DFT results

Calculations on trigonal Mg2SrN2 (P-3m1, trigonal) with HSEsol yield a mean atomic volume of 14.0 Å³ per atom. Calculations on cubic Sr4Li3H12 (Im-3m, cubic) with r²SCAN yield a mean atomic volume of 11.3 Å³ per atom. With r²SCAN, we obtain for monoclinic BiTlOF2 (Pm, monoclinic) a mean atomic volume of 19.2 Å³ per atom. Calculations on orthorhombic KSb2Cl7 (Ima2, orthorhombic) with r²SCAN+rVV10 yield a mean atomic volume of 31.1 Å³ per atom. Calculations on rhombohedral Zn4RbAs3 (R-3m, rhombohedral) with PBE yield a mean atomic volume of 23.4 Å³ per atom. Measurements on Zn4RbAs3 (P4/mmm) find a volume of 22.52 Å³/atom (200 K, diffraction). With r²SCAN, we obtain for orthorhombic Sc9Cl11 (Amm2, orthorhombic) a mean atomic volume of 27.1 Å³ per atom. With rev-vdW-DF2, we obtain for cubic SiF4 (I-43m, cubic) a mean atomic volume of 16.1 Å³ per atom. As measured, it has a volume of 15.83 Å³/atom (diffraction). Calculations on monoclinic Fe3Co6Si3O16 (C2, monoclinic) with r²SCAN yield a mean atomic volume of 9.8 Å³ per atom. Calculations on monoclinic V3MgCu4KO13 (P2_1/m, monoclinic) with r²SCAN yield a mean atomic volume of 12.0 Å³ per atom. In experiments on it, the volume is 12.12 Å³/atom (diffraction). Calculations on orthorhombic VOF (Pmn2_1, orthorhombic) with r²SCAN+rVV10 yield a mean atomic volume of 10.8 Å³ per atom. Calculations on hexagonal BiPdLa (P6_3/mmc, hexagonal) with r²SCAN+rVV10 yield a mean atomic volume of 26.3 Å³ per atom. Calculations on rhombohedral SrBaSbI (R3m, rhombohedral) with r²SCAN yield a mean atomic volume of 43.3 Å³ per atom. With r²SCAN+rVV10, we obtain for Tl2MgZrSe4 (I-42m) a mean atomic volume of 27.8 Å³ per atom. With r²SCAN+rVV10, we obtain for monoclinic Rb2Te2 (P2/m, monoclinic) a mean atomic volume of 38.7 Å³ per atom. Calculations on tetragonal Ni4WP2 (P4_2/mnm, tetragonal) with r²SCAN yield a mean atomic volume of 11.3 Å³ per atom. Calculations on tetragonal Mn4KAs3 (P4/mmm, tetragonal) with r²SCAN yield a mean atomic volume of 22.0 Å³ per atom. With PBE, we obtain for orthorhombic FeMoB (Pnma, orthorhombic) (spin polarisation off) a mean atomic volume of 10.3 Å³ per atom. With r²SCAN, we obtain for rhombohedral Ni4CoTh (R-3m, rhombohedral) a mean atomic volume of 13.8 Å³ per atom. With r²SCAN, we obtain for tetragonal CoSr2O4 (I4/mmm, tetragonal) a mean atomic volume of 12.7 Å³ per atom. With r²SCAN, we obtain for tetragonal CoGdSi3 (I4mm, tetragonal) a mean atomic volume of 15.6 Å³ per atom. Calculations on rhombohedral CuCN (R3m, rhombohedral) with HSE06 yield a mean atomic volume of 23.1 Å³ per atom. Calculations on cubic PtCaGe (P2_13, cubic) with r²SCAN yield a mean atomic volume of 22.4 Å³ per atom. Experiment gives PtCaGe (Pnma) a volume of 19.59 Å³/atom (diffraction). Calculations on Sr2MnTiO6 (Fm-3m) with r²SCAN+U yield a mean atomic volume of 11.4 Å³ per atom. Calculations on cubic NaClO4He4 (F-43m, cubic) with PBE0 yield a mean atomic volume of 17.1 Å³ per atom.